TaVIr₂O₈ (space group Immm, #71), -1% biaxial strain in the (001) plane by HISS (remark: doubtful) => average volume per atom 10.4 A^3/atom
AgGaSeTe (space group I2₁2₁2₁, #24) by SevenNet-l3i5 (machine-learned potential) => average volume per atom 28.7 A^3/atom
Rh3Ag2Sb (space group P-3m1), -2.4% biaxial strain in the (0001) plane by PBEsol => average volume per atom 15.0 A^3/atom
GaScIn2N4 (space group Cm) by PBEsol => average volume per atom 11.5 A^3/atom
RbCl₂F (space group P4/mmm, #123), -0.5% uniaxial strain along [100] by PBEsol => average volume per atom 26.5 A^3/atom
Sn2Si3C4Ge (space group P3m1), +0.5% uniaxial strain along [11-20] by PBEsol => average volume per atom 14.4 A^3/atom
1T-tantalum diselenide (space group P3̄m1, #164), +1.6% uniaxial strain along [11-20] by r2SCAN+rVV10 => average volume per atom 22.4 A^3/atom [expt.: unstrained TaSe2 (P63/mmc): volume = 21.67 Å³/atom (diffraction)]
LaRhNiP₂ (space group I4̄m2, #119) by HSE06 => average volume per atom 15.9 A^3/atom